Computed values

Crystal, Symmetry, System, experiment, Method, Remark, Result
MnSe2, Pa-3, -, -, PBEsol, not the ground state, volume per atom 16.2 A^3/atom
FeBaCO2, P4/mmm, -, -, LAK, -, net spin moment 0.38 μ_B/atom
ZnO, F-43m, -, "ZnO (P63mc): highest zone-centre phonon = 551.7 cm⁻¹ (single crystal, 10 K, inelastic neutron scattering)", RPBE, without LO-TO splitting, highest phonon wavenumber at q = 0 (without LO–TO splitting) 340 cm^-1
PbSnSr2O6, Pmm2, -, -, PW91, doubtful, average DOS within approximately ±0.2 eV of the Fermi level 0.055 states/eV per atom
CrHf4N5, I4/m, -, -, PBEsol, -, average DOS within approximately ±0.2 eV of the Fermi level 0.374 states/eV per atom; spin polarization near the Fermi level 12.34 %; highest spin moment of any atom 1.993 μ_B
YPSe2Te2, P-6m2, -, -, LDA, -, average DOS within approximately ±0.2 eV of the Fermi level 0.436 states/eV per atom
W4SSe7, P3m1, (0001) plane strained biaxially by -1.2%, -, PBE, -, theoretical band-gap energy 0.76 eV
RuFe3C4, R3, -, -, PET-OMat-S (machine-learned potential), -, formation energy 0.53 eV atom⁻¹
zinc-blende GaN, -, +3% [111] uniaxial strain, unstrained GaN (P63mc): volume = 11.52 Å³/atom (diffraction), PET-MAD-S 1.6 (machine-learned potential), -, volume per atom 11.6 A^3/atom
W3MoS8, Imm2, -2% uniaxial strain along [100], "Mo0.25W0.75S2 (alloy, P63/mmc): optical gap = 1.9 eV (1 layer, reflectance contrast at room temperature)", GFN1-xTB (tight binding), -, theoretical band-gap energy 1.58 eV
ZrHf2S6, -, atomically thin sheet, -, PBEsol, -, hole effective mass m_h* harmonically averaged over directions 0.239 m_e
Bi2S3, -, sheet, -, PET-OMat-S (machine-learned potential), -, formation energy -0.35 eV atom⁻¹
HfMoW2Si5, Cm, -, -, AM05, -, average DOS within approximately ±0.2 eV of the Fermi level 0.072 states/eV per atom
Mg3Sb2As2P2, Cmm2, +1% [010] uniaxial strain, -, r²SCAN, -, volume per atom 26.8 A^3/atom
InSc3N4, R-3m, +1.5% [1-100] uniaxial strain, -, WC, -, volume per atom 11.7 A^3/atom
NiZrGe2, Pmc21, -, -, PBEsol, -, average DOS within approximately ±0.2 eV of the Fermi level 0.567 states/eV per atom
B1 CaTe, -, -, -, HSE06@PBE, -, theoretical minimum direct band gap 3.566 eV
Mn2SnS4, Cmmm, +2.4% biaxial strain in the (001) plane, -, PBE, -, net spin moment 0.00 μ_B/atom
WMoO6, P4/mmm, at 12 GPa, -, PBEsol, -, average DOS within approximately ±0.2 eV of the Fermi level 0.071 states/eV per atom
Hf2N2O, P21/m, -, -, r²SCAN, -, theoretical density 10.82 g/cm^3; average nearest-neighbour interatomic distance 2.057 angstrom; lattice constant a 4.243 angstrom; cell parameter along the b axis 3.419 angstrom; lattice parameter c 8.628 angstrom; cell angle beta (conventional cell) 100.4 degrees
W2SeTe3, P-3m1, -, -, r²SCAN, doubtful: it includes the strain energy of another functional's geometry, formation energy -0.17 eV atom⁻¹
CsAlSeTe, Fmmm, +1.5% uniaxial strain along [010], -, optB88-vdW, -, hole effective mass m_h* harmonically averaged over directions 0.603 m_e; ΔE vs. the undeformed cell 0.561 meV per atom; uniaxial tensile stress (negative in compression) 0.343 GPa
GaSe, -, "atomically thin sheet, constrained to the GaTe lattice", -, PBEsol, -, EA 5.41 eV
W4HfC5, R-3m, constrained to the HfTa4C5 lattice, -, r²SCAN, doubtful, average DOS within approximately ±0.2 eV of the Fermi level 0.408 states/eV per atom
Zr3Si3N8, P-6, -0.8% biaxial strain in the (0001) plane, -, HSE06@PBE, -, theoretical band-gap energy 3.26 eV
InAuO, Cmme, -, -, r²SCAN, -, average DOS within approximately ±0.4 eV of the Fermi level 0.112 states/eV per atom
CuPt, I41/amd, constrained to the NiCu lattice, -, vdW-DF-cx, -, average DOS within approximately ±0.2 eV of the Fermi level 0.643 states/eV per atom; average Fermi velocity 3.462 10⁵ m/s
CdCl2, -, "atomically thin sheet, ΔL/L_0 = +3% along the in-plane direction orthogonal to a shortest lattice vector, other dimensions clamped", -, PBE, -, lowest ω_opt(Γ) (< 0 if imaginary) 112.8 cm^-1
Ge5SiN8, R-3m, (0001) plane strained biaxially by +3%, -, PW91, -, theoretical band-gap energy 1.38 eV
Cr8AgO13, R-3, -, -, r²SCAN, -, highest spin moment of any atom 2.830 μ_B
Ge3Si5, Pmm2, +3% biaxial strain in the (001) plane, -, GFN1-xTB (tight binding), doubtful: the gap is so narrow that the bands may be crossed or inverted, theoretical minimum direct band gap 0.135 eV
Nb2Cs2I3Br3, Amm2, (001) plane strained biaxially by +1%, -, LDA, -, distance from Br to its farthest first-shell neighbor 2.745 angstrom; lattice strain perpendicular to the (001) planes -0.967 %